First-principles data

According to r²SCAN, Cs5H4Br (C2/m) (remark: doubtful) has a harmonic average of the effective mass of holes over crystal directions of 1.798 m_e.
According to r²SCAN, a neutral H interstitial defect in orthorhombic Sr5 Tl3 (Fmmm) (32-atom cell) has a density of electronic states g(E) within roughly 0.4 eV on either side of the Fermi level of 0.980 states/eV per atom.
According to HSE, the (10-10) surface plane of hexagonal Au1 In1 Yb1 (P-62m) (13.5 Å film) (remark: doubtful) has a density of electronic states g(E) within roughly 0.2 eV on either side of the Fermi level of 0.419 states/eV per atom.
According to GGA-PBEsol, a neutral Pd antisite on the Ga site (4-fold site) in tetragonal Al1 Ga3 Pd4 Sr2 (P-4m2) (40-atom cell) has a density of electronic states g(E) within roughly 0.4 eV on either side of the Fermi level of 0.525 states/eV per atom.
At the vdW-DF2 level, a neutral Se antisite on the Pt site (site 2 of 2) in trigonal Pt3 Se10 Zr2 (P-3m1) (45-atom cell, from the pure elements) (remark: doubtful: it includes the strain energy of another functional's geometry) shows a formation energy of 1.86 eV.
At the r²SCAN level, Zr substituting for Ti in TiRhCo4 (F-43m) (1 in 4) (remark: doubtful) shows a density of electronic states g(E) within roughly 0.4 eV on either side of the Fermi level of 0.955 states/eV per atom, a spin polarization ratio near the Fermi energy of -57.02 %, a total magnetic moment per cell of 27.34 μ_B and a maximum local spin moment of 1.875 μ_B.
According to MACE-MPA-0 (machine-learned potential), orthorhombic B2 Mo1 Ni1 (Pnma) has a bulk modulus of 260 GPa.
At the r²SCAN level, Cl substituting for Se in tetragonal Np1 O1 Se1 (P4/nmm) (1 in 8) (remark: doubtful) shows a density of electronic states g(E) within roughly 0.4 eV on either side of the Fermi level of 0.371 states/eV per atom and a spin polarization ratio near the Fermi energy of 97.47 %.
According to DFT-LDA, Li substituting for Pt (next to 3 Pt and 3 Te) in mitrofanovite Pt3Te4 (1 in 12) (remark: doubtful: it includes the strain energy of another functional's geometry) has an energy of substitution of 0.60 eV.
According to r²SCAN, In substituting for Y in hexagonal yttrium disilicide (1 in 8) has a length of lattice vector a of 4.084 Å, a c of 4.021 Å, a mean dopant–neighbour distance over the 12 closest atoms of 3.105 Å and a relative change in volume per atom of 1.096 %.
According to vdW-DF3-opt2, the (001) surface plane of orthorhombic Ir1 Zr1 (Cmcm) (8.6 Å film) has a workfunction of 4.40 eV.
At the vdW-DF level, a neutral vacant Cd site in monoclinic Cd1 O3 Zn2 (Cc) (36-atom cell) (remark: doubtful: the moment doesn't fit the electron count, so bands are partly filled on this k-mesh) shows a theoretical widest gap in the density of states around E_F of 0.758 eV and a theoretical occupied-unoccupied gap of 0.000 eV.
According to r2SCAN+SOC, the (010) surface of V4W5 (C2/m) (6.5 Å film) has a density of electronic states g(E) within roughly 0.2 eV on either side of the Fermi level of 1.055 states/eV per atom.
According to optB88-vdW, Co substituting for Si (next to 3 Ge and 1 Sn) in rhombohedral ordered Si0.5Ge0.25Sn0.25 (R-3m) (1 in 16) (remark: doubtful: it includes the strain energy of another functional's geometry) has an energy of substitution of 1.10 eV.
At the r2SCAN+D4 level, a nanosheet of monoclinic CuSO4 (copper(II) sulfate) (P21/m) (2 layers) (remark: not the ground state) shows an electron affinity of 6.57 eV.
According to PBEsol+DMFT, paramontroseite VO2 (Pnma) has a maximum long-time d-shell magnetic moment in the paramagnetic phase of 0.703 μ_B and a largest instantaneous d-shell moment m_inst of 1.585 μ_B.
According to HISS, cubic Ag4 O4 S1 Te1 (P213) has a theoretical widest gap in the density of states around E_F of 2.225 eV and a theoretical occupied-unoccupied gap of 2.225 eV.
Experiment gives PtTe2 (1T, P-3m1) a work function of 4.65 eV (single crystal, (001) face, ultraviolet photoelectron spectroscopy). According to SG4, a nanosheet of hexagonal PtTe2 (platinum ditelluride) (P63mc) (4 layers) has a workfunction of 4.17 eV.
According to HSE, a slab cut parallel to the (110) plane of Au4 Ca1 Sc1 (about 10 Å thick, with Cu for the outermost Au) has a theoretical electronic band gap of 0.00 eV.
According to GGA-PBEsol, trigonal Cd1 Cr1 I1 O6 (P312) (remark: not the ground state) has a ΔE_f of -1.08 eV per atom.
At the r²SCAN level, monoclinic C7 Hf4 Nb2 Ta1 (Cm) shows a density of electronic states g(E) within roughly 0.4 eV on either side of the Fermi level of 0.250 states/eV per atom and a ΔH_mix relative to Hf4Nb3C7 (C2/m) and Hf4Ta3C7 (C2/m) of -1.079 meV/atom.
According to r²SCAN, Fe substituting for Ir (site 2 of 2) in RuIr3 (I4/mmm) (1 in 24) has a length of lattice vector a of 3.822 Å, a c of 7.649 Å, a mean dopant–neighbour distance over the 12 closest atoms of 2.700 Å and a relative change in volume per atom of -0.317 %.
According to DFT-LDA, I substituting for S in GaS (R-3m) (1 in 14) (remark: doubtful: it includes the strain energy of another functional's geometry) has an energy of substitution of 1.89 eV.
At the PBEsol0+SOC level, a neutral Te antisite on the Sn site (next to 3 S and 3 Se) in rhombohedral S3 Se4 Sn4 Te1 (R3m) (24-atom cell) shows a theoretical widest gap in the density of states around E_F of 1.091 eV and a theoretical occupied-unoccupied gap of 1.091 eV.
At the TASK level, a neutral vacant Bi site in monoclinic BiSBr (bismuth sulfide bromide) (P21/m) (24-atom cell) shows a total magnetic moment per cell of 1 μ_B and a maximum local spin moment of 0.264 μ_B.
At the HLE17 level, a neutral vacant F site (5-fold site) in tetragonal F5 Fr4 Tl1 (I4) (40-atom cell) shows a total magnetic moment per cell of 1 μ_B and a maximum local spin moment of 0.181 μ_B.
According to mBEEF, a slab cut parallel to the (11-20) plane of Ga1 N1 Ti6 (about 12 Å thick (on the ordered crystal's own axes), with Hf for the outermost Ti) has a workfunction of 3.59 eV.
In experiments on Cu1 Gd1 S2 (P21/c), the volume is 18.79 Å³/atom (diffraction). At the GGA-PBEsol level, monoclinic Cu1 Gd1 S2 (P21/c) shows a volume of 18.2 Å3/atom.
At the PET-OMat-S (machine-learned potential) level, a neutral N interstitial defect in cubic BaSi2 (barium disilicide) (P4332) (24-atom cell, Si-rich) shows a formation energy of -0.77 eV.
At the HSE level, hexagonal Co5 W1 (P-62m) (remark: doubtful: the cells may be in different spin or electronic states, so their differences needn't come from the stated change) shows a density of electronic states g(E) within roughly 0.2 eV on either side of the Fermi level of 0.426 states/eV per atom, a spin polarization ratio near the Fermi energy of 18.45 % and a maximum local spin moment of 1.895 μ_B.
According to HSE, Se substituting for Cl in a sheet of Cl4 O1 Ru1 Tl1 (1 in 16) has a density of electronic states g(E) within roughly 0.4 eV on either side of the Fermi level of 0.228 states/eV per atom.
According to GGA-PBEsol, the (100) surface plane of orthorhombic UBC (uranium borocarbide) (Cmcm) (5.4 Å film) has a workfunction of 3.58 eV.